Computed values

Q: What does PW91 give for hexagonal MoSeTe (space group No. 186)?
A: The harmonic mean of the directional hole effective masses is 1.091 mₑ.

Q: What does r²SCAN give for orthorhombic InCa2N (space group No. 63)?
A: The mean density of states in a window of roughly ±0.2 eV centred on EF is 0.284 states/eV per atom.

Q: What does GGA-PBE give for trigonal InGaAsSb (space group No. 156) (+1.5% biaxial strain in the (0001) plane, other dimensions held)?
A: The ΔE vs. the undeformed cell is 4.508 meV atom⁻¹ and the avg. in-plane stress (+ = tension) is 1.551 GPa.

Q: What does rigid-ion Morse (force field) give for monoclinic ordered Sn0.5Ge0.5O2 (space group No. 14) (-0.75% biaxial strain in the (100) plane)?
A: The mean atomic volume is 11 Å^3/atom.

Task: estimate the r2SCAN+rVV10 result for orthorhombic AlB5N3P3 (space group No. 38) (at 3 GPa).
Answer: mean atomic volume 12 Å^3/atom

Task: estimate the PET-OMat-S (machine-learned potential) result for trigonal Ni2CoPtSi2 (space group No. 156).
Answer: mean atomic volume 12 Å^3/atom

Measurements on unstrained AlSb (F-43m) find a highest zone-centre phonon of 319 cm⁻¹ (infrared reststrahlen reflectivity).
Task: estimate the GGA-PBE result for cubic AlSb (+1.6% uniaxial strain along [110], other dimensions held) (remark: without LO-TO splitting).
Answer: ω_max(Γ) 302 cm⁻¹

Q: What does PET-OMat-S (machine-learned potential) give for tetragonal MnHfSr2O6 (space group No. 123) (started as Pmmm)?
A: The relative energy E_rel (reference: P4/mmm structure) is -0.15 meV atom⁻¹.

Task: estimate the revPBE+D3(BJ) result for rhombohedral ordered AlP0.5As0.5 (space group No. 160).
Answer: minimum optical phonon frequency ω_min at the Γ point (imaginary modes negative) 86.74 cm⁻¹

Q: What does HSE06@PBE give for trigonal AlGa2P3 (space group No. 156)?
A: The computed bandgap energy is 2.2 eV.

Experimentally, Si0.5Ge0.5 (alloy, amorphous) has an optical gap of 1.45 eV (film, hydrogenated a-Si,Ge:H, about 50 at.% Ge, glow discharge, Tauc plot).
Task: estimate the HSE06@PBE result for trigonal ordered Si0.5Ge0.5 (space group No. 156) (remark: doubtful: the k-points may have missed a band edge, or a crossing of bands).
Answer: computed bandgap energy 0.9 eV

Experimentally, ZrSi (Pnma) has a volume of 17.41 Å³/atom (diffraction).
Task: estimate the GGA-PBE result for alpha-ZrSi (space group Pnma).
Answer: mean atomic volume 18 Å^3/atom

Task: estimate the vdW-DF-cx result for trigonal TiHfSi2C4 (space group No. 156) (-1.5% biaxial strain in the (0001) plane).
Answer: mean atomic volume 12 Å^3/atom

Task: estimate the r²SCAN result for cubic TiBiO3 (space group No. 221) (at 2 GPa).
Answer: lattice parameter a 3.930 Å, ρ 8.343 g cm⁻³, mean nearest-neighbor separation 2.128 Å, shortest Bi nearest-neighbour distance 2.779 Å, maximum distance from Bi to its first-shell neighbors 2.779 Å and ΔV/V0 -1.003 %

Q: What does MACE-MPA-0 (machine-learned potential) give for RhCoAl2 (space group P4/mmm)?
A: The bulk elastic modulus is 196 GPa.

Q: What does r2SCAN+D3(BJ) give for monoclinic GaInPAs (space group No. 6) (+2.4% biaxial strain in the (100) plane)?
A: The computed minimum direct band gap is 0.754 eV.

Task: estimate the GGA-PBEsol result for tetragonal CSi9 (space group No. 82).
Answer: computed minimum direct band gap 0.982 eV

Task: estimate the GGA-PBEsol result for orthorhombic Ni3Ru (space group No. 59) (+2.25% shear strain between [001] and [100]).
Answer: mean nearest-neighbor separation 2.471 Å, shortest Ru nearest-neighbour distance 2.479 Å and maximum distance from Ru to its first-shell neighbors 2.527 Å

Task: estimate the GGA-PBEsol result for orthorhombic NbTa2HfC4 (space group No. 65) (-1.5% uniaxial strain along [100]).
Answer: mean density of states in a window of roughly ±0.2 eV centred on EF 0.318 states/eV per atom

In experiments on PbSnO3 (Fd-3m), the band gap is 2.8 eV (powder, UV-vis diffuse reflectance).
Q: What does GW (G0W0 from PBEsol) give for orthorhombic PbSnO3 (space group No. 38)?
A: The computed minimum direct band gap is 3.980 eV.

Q: What does r²SCAN give for cubic Cs2SeBr6 (space group No. 225)?
A: The bulk elastic modulus is 12 GPa.

Task: estimate the GGA-PBEsol result for orthorhombic CoMg3F8 (space group No. 65) (+2% biaxial strain in the (100) plane, other dimensions held).
Answer: mean nearest-neighbor separation 2.012 Å, shortest F nearest-neighbour distance 1.994 Å and maximum distance from F to its first-shell neighbors 2.077 Å

Q: What does HSE06@PBE give for monoclinic SnZrO4 (space group No. 5) (+1.5% biaxial strain in the (001) plane)?
A: The computed bandgap energy is 4.3 eV.

Experimentally, InSb (sphalerite, F-43m) has a band gap of 0.17 eV (300 K, direct).
Q: What does PBEsol0 give for wurtzite InSb (space group No. 186)?
A: The computed minimum direct band gap is 0.620 eV.

Task: estimate the GGA-PBE result for tetragonal Al5AuW2 (space group No. 123) (at 5 GPa).
Answer: ΔV/V0 -2.985 %

Measurements on Sn (diamond cubic (alpha-Sn), Fd-3m) find a highest zone-centre phonon of 198 cm⁻¹ (film, 300 K, Raman spectroscopy).
Task: estimate the GFN1-xTB (tight binding) result for alpha-Sn (remark: without LO-TO splitting).
Answer: ω_max(Γ) 215 cm⁻¹

Task: estimate the SCAN result for PtNi2GeSi2 (space group Pm).
Answer: mean density of states in a window of roughly ±0.4 eV centred on EF 0.268 states/eV per atom

Q: What does GGA-PBEsol give for Rb2PdC2 (space group P-3m1)?
A: The minimum optical phonon frequency ω_min at the Γ point (imaginary modes negative) is 38.28 cm⁻¹, the mean electronic dielectric constant ε∞ is 5.359 and the static refractive index n(0) averaged over directions is 2.315.

Q: What does GGA-PBE give for tetragonal Al2LuLaO6 (space group No. 121) (+0.75% biaxial strain in the (001) plane)?
A: The relative change in the (001) interplanar spacing is -0.547 %.

Q: What does PET-MAD-S 1.6 (machine-learned potential) give for orthorhombic InScY2N4 (space group No. 47)?
A: The bulk elastic modulus is 171 GPa.

Task: estimate the revPBE result for cubic Ti2BiKO6 (space group No. 225).
Answer: electron effective mass m* 0.29 mₑ

Q: What does GGA-PBE give for rhombohedral RhCo3 (space group No. 166)?
A: The net spin moment is 1.4 μB per atom.